Calculated properties

* Al₃In₂AsSb₄ in R3m: revTPSS (remark: doubtful: it includes the strain energy of another functional's geometry) energy of formation -0.10 eV/atom
* Y₃ScGeBiTe₂ in Pm: r2SCAN+SOC density of states within about 0.2 eV of the Fermi level 0.310 states/eV per atom
* C₄O₂S₄ in P2₁/c, pressure: 1.5 GPa: r2SCAN+D3(BJ)-ATM mean electron mass 2.86 m_e
* GaV₄S₈ in F4̄3m, +0.75% isotropic strain within the (001) plane: r2SCAN volume 17.4 Å³/atom; vs experimental value: unstrained GaV4S8 (F-43m): volume 17.34 Å³/atom (diffraction)
* BAs in P42/mnm, on the lattice of BP: rMGGAC calculated band gap 0.50 eV; vs experimental value: unstrained BAs (zincblende, F-43m): band gap 1.82 eV
* Zr3Co2NiSi3 in P3m1: MACE-MPA-0 (machine-learned potential) shear modulus (Hill average) 34.60 GPa, Young's modulus (Hill average) 95.57 GPa, elastic constant C11 191.1 GPa, elastic constant C12 110.5 GPa, elastic constant C13 110.9 GPa, elastic constant C33 163.1 GPa
* Cd₂Si in Fm3̄m: LDA density of states within about 0.2 eV of the Fermi level 0.257 states/eV per atom, mean Fermi velocity 9.446 10⁵ m/s
* VTiO₄ in Pmn2₁, with the lattice vectors of VWO₄: r2SCAN density of states within about 0.4 eV of the Fermi level 0.221 states/eV per atom, spin polarisation near the Fermi level 99.97 %, shear modulus (Hill average) 58.30 GPa, Young's modulus (Hill average) 143.9 GPa, largest spin moment on one atom 0.935 μB, Poisson's ratio (Hill average) 0.234
* C₁₆H₁₀ZnN₄S₄ in C2, +1% isotropic strain within the (010) plane: r2SCAN+D3(BJ)-ATM (remark: doubtful) mean electron mass 2.61 m_e
* BiAlB2O6 in C2: LDA mean electron mass 0.84 m_e
* Pb₅Se₂S₂Te in Immm: r2SCAN hole mass (harmonic mean over directions) 0.129 m_e
* ZnNa₂SiSe₄ in I4̄2m: PBEsol refractive index at 193 nm 2.065, extinction coefficient at 193 nm 1.630, long-wavelength refractive index (mean over directions) 2.289
* C₆H₈Br₂N₂Ni in P2/c: HSE06 calculated smallest direct gap 3.635 eV
* BaTeBr in Immm: MS1 (remark: doubtful) mean electron mass 0.18 m_e
* PtCo₂FeN in P4/mmm, +2% isotropic strain within the (001) plane: HSE06 net moment 1.42 μB/atom
* TiZr₂Ge₂ in P4/mbm: r2SCAN energy of formation -0.85 eV/atom
* GaZr₃C in Cmcm: HSE06 (remark: doubtful: it includes the strain energy of another functional's geometry) energy of formation -0.81 eV/atom
* C9H7N5 in P-1, at 3 GPa: evGW0@PBEsol calculated smallest direct gap 5.949 eV
* C₁₁H₁₃ClN₂O in P1̄, +0.5% uniaxial deformation along [100]: rVV10 energy relative to the unstrained cell 0.045 meV/atom, uniaxial stress, positive in tension 0.084 GPa
* PbSr₃S₄ in P4/mmm: PET-OMat-S+D3(BJ) (machine-learned potential) lowest optical phonon at the zone centre (negative if imaginary) 43.74 cm⁻¹
* CaCdAl4Ge2 in R-3m: PET-OMat-S (machine-learned potential) elastic constant C44 19.22 GPa, Poisson's ratio (Hill average) 0.335, longitudinal speed of sound in a polycrystal 4.366 km/s, transverse speed of sound in a polycrystal 2.176 km/s, elastic Debye temperature 259.9 K
* NiCuIr₄W₂ in P4/nmm: MACE-MPA-0 (machine-learned potential) lowest optical phonon at the zone centre (negative if imaginary) 59.62 cm⁻¹
* CuHgScTe3 in Cm: r2SCAN density 5.993 g/cm³, mean distance to the nearest neighbour 2.664 Å, lattice constant a 14.80 Å, lattice constant b 4.501 Å, lattice constant c 6.371 Å, β of the conventional cell 115.4 °
* AlPd₅ in Pmmn: WC density of states within about 0.4 eV of the Fermi level 0.871 states/eV per atom